Computed values

CsCl-type FeSi
functional: r2SCAN meta-GGA
atomic volume: 10.1 Å³ per atom

L12 TaCo3 (Pm-3m, #221)
functional: r2SCAN meta-GGA
atomic volume: 11.7 Å³ per atom
measured: volume = 12.36 Å³/atom (diffraction)

Sc3Bi2Se (C2/m)
functional: DFT (PBEsol)
atomic volume: 24.0 Å³ per atom

trigonal NaPbIrH6 (P3m1, #156)
functional: DFT (PBEsol)
atomic volume: 11.3 Å³ per atom

tetragonal RuSn2 (I4/mcm, #140)
functional: HSE06 hybrid DFT
atomic volume: 19.3 Å³ per atom
measured: volume = 19.37 Å³/atom (diffraction)

monoclinic Sb3AlNAs3 (Cm, #8), biaxially strained by -3% in the (001) plane
functional: DFT-LDA
atomic volume: 22.9 Å³ per atom

orthorhombic CaAuP (Cmcm, #63)
functional: HSE06 hybrid DFT
atomic volume: 20.9 Å³ per atom
measured: CaAuP (P63/mmc): volume = 20.47 Å³/atom (diffraction)

rhombohedral In4AlP2As3 (R3m, #160)
functional: PET-OMat-S (machine-learned potential)
atomic volume: 27.1 Å³ per atom